DFT results

crystal & symmetry & theory & average volume per atom [Å3/atom] & experiment \\
\hline
orthorhombic Ni$_{3}$Ta & Pmmn, #59 & r2SCAN meta-GGA & 12.0 & volume 12.34 Å³/atom (diffraction) \\
Rh2O3(II)-type Fe2O3 & Pbcn & r²SCAN+U & 9.9 & Fe2O3 (R-3c): volume 10.06 Å³/atom (diffraction) \\
monoclinic CuTe$_{4}$ThY & P2/m, #10 & r²SCAN+D4 & 33.0 & - \\
cubic CsNa$_{2}$Sb & Fm$\bar{3}$m, #225 & HSE06+D3 & 29.6 & - \\
tetragonal Be$_{4}$NiPd$_{3}$ & P4/mmm, #123 & r2SCAN meta-GGA & 10.5 & - \\
trigonal Ca$_{3}$Fe$_{3}$O$_{14}$SbSi$_{2}$ & P321, #150 & r²SCAN+U & 12.6 & - \\
tetragonal Mg$_{2}$SSe & I$\bar{4}$2d, #122 & r2SCAN meta-GGA & 24.3 & - \\
hexagonal CZnZr$_{2}$ & P6$_{3}$/mmc, #194 & r2SCAN meta-GGA & 17.1 & - \\